A neutral Y antisite on the Pt site in hexagonal YPt2Ni3 (P6/mmm, hexagonal) (36-atom supercell) was studied in PBEsol, where its electronic DOS in a window of about ±0.4 eV centered on the Fermi energy equals 0.979 states/eV per atom, its spin polarisation of the electronic states near the Fermi level equals -10.44 % and its maximum site-projected spin moment equals 0.191 μ_B.
The (010) surface of Rb4Au2O (C2/m) (10.8 Å film) was studied in PBEsol, where its electron affinity equals 2.0 eV.
rhombohedral ZnInF6 (R-3, rhombohedral) was studied in HSE06 (remark: doubtful: it includes the strain energy of another functional's geometry), where its heat of formation equals -2.0 eV per atom.
The (10-10) facet of hexagonal WCo (P6_3/mmc, hexagonal) (film thickness 12.4 Å) was studied in SevenNet-0 (machine-learned potential), where its surface energy σ equals 3.2 J/m^2.
Within r2SCAN, a neutral missing Sn atom in trigonal Ba3PbSn2O9 (P-3m1, trigonal) (30-atom supercell) is found to have a mean outward relaxation of the nearest neighbours around the defect of 0.106 Å and a largest displacement of a host atom of 0.227 Å.
A neutral Mg vacancy in Mg2CuAs2O8 (P-1) (26-atom cell) was studied in r2SCAN+rVV10, where its cell spin magnetic moment equals 0.000 μ_B and its maximum site-projected spin moment equals 0.000 μ_B.
A neutral missing Sc atom (site 1 of 4) in monoclinic Y3Sc4InN8 (Cm, monoclinic) (32-site supercell, all Δμ = 0 relative to the elemental phases) was studied in r2SCAN+D3(BJ), where its defect formation energy equals 10.2 eV.
A Pb-on-In substitution (site 1 of 2) in monoclinic Ag2In2SiSe6 (Cc, monoclinic) (on 1 of 8 sublattice sites) was studied in HSE06, where its calculated largest gap near E_F equals 0.688 eV, its calculated energy gap between occupied and unoccupied states equals 0.412 eV, its cell spin magnetic moment equals 1 μ_B and its maximum site-projected spin moment equals 0.215 μ_B. Measurements on undoped Ag2In2SiSe6 (Cc) find a band gap of 1.76 eV (100 K, optical absorption edge).